Within r²SCAN+rVV10, Ta2O5 (Cmmm) (+1.2% biaxial strain in the (100) plane) is found to have a calculated smallest direct gap of 3.254 eV. Measurements on unstrained Ta2O5 (Amm2) find a band gap of 4.0 eV (powder, diffuse reflectance).
Within r2SCAN meta-GGA, CsCl-type CsI (No. 221) (at 1 GPa) is found to have a cell volume per atom of 45.8 A^3/atom. When CsI (Pm-3m) at ambient pressure is measured, the volume is 47.62 Å³/atom (diffraction).
Within DFT (PBEsol), BaPtF6 (R-3m) is found to have a lowest optical phonon frequency at Γ (imaginary shown as negative) of -39.18 cm⁻¹.
B4NPAs2 (P-4m2) was studied in DFT (PBEsol), where its cell volume per atom equals 11.0 A^3/atom.
Within DFT (PBEsol), BaTiTa2O8 (No. 164) (on the lattice of BaTiV2O8) is found to have a lowest optical phonon frequency at Γ (imaginary shown as negative) of -123.8 cm⁻¹.
Within r²SCAN+D4, CsH2I (No. 59) is found to have a cell volume per atom of 31.0 A^3/atom.
SrCa2CuN (No. 123) was studied in r2SCAN meta-GGA, where its density equals 3.363 g/cm^3, its average nearest-neighbour interatomic distance equals 2.644 Å, its a-axis length equals 4.799 Å, its unit-cell parameter c equals 5.260 Å and its average Cu-site bond length (12 nearest neighbors) equals 3.504 Å.
CaTiSnO5 (No. 15) was studied in r²SCAN+D3(BJ)-ATM, where its heat of formation equals -2.71 eV atom⁻¹.
Within DFT (PBEsol), Ba3Be3AsP2H3 (No. 146) is found to have a direction-averaged hole mass m_h (harmonic mean) of 2.177 m₀, a Voigt–Reuss–Hill shear modulus of 47.12 GPa, an isotropic Young's modulus in the Voigt–Reuss–Hill (VRH) scheme of 112.8 GPa, a highest phonon frequency at q = 0 for the cell used in the calculation of 1479 cm⁻¹, an excess enthalpy over a mechanical mixture of P3m1 BaBePH and P3m1 BaBeAsH of 0.059 meV per atom and a Poisson's ratio ν_H in the Hill approximation of 0.197.
Sr2RuAlO6 (No. 225) (+0.5% biaxial strain in the (001) plane) was studied in r2SCAN meta-GGA (remark: not the ground state; without LO-TO splitting), where its highest Γ-point phonon frequency equals 814 cm⁻¹.
Within HSE06 hybrid DFT, Nb4VCrC2N4 (No. 8) (+1.5% biaxial strain in the (100) plane) is found to have a density of states N(E) averaged over approximately E_F ± 0.4 eV of 0.258 states/eV per atom, a strain-induced change in total energy of 10.22 meV per atom and a direction-averaged in-plane stress σ_ip (positive for tension) of 10.66 GPa.
Within DFT (PBEsol), LaPtSb (I41md) is found to have a density of states N(E) averaged over approximately E_F ± 0.2 eV of 0.565 states/eV per atom, a Voigt–Reuss–Hill shear modulus of 22.82 GPa, an isotropic Young's modulus in the Voigt–Reuss–Hill (VRH) scheme of 63.76 GPa, a C11 of 134.0 GPa, a C12 of 76.18 GPa and a C13 of 85.24 GPa.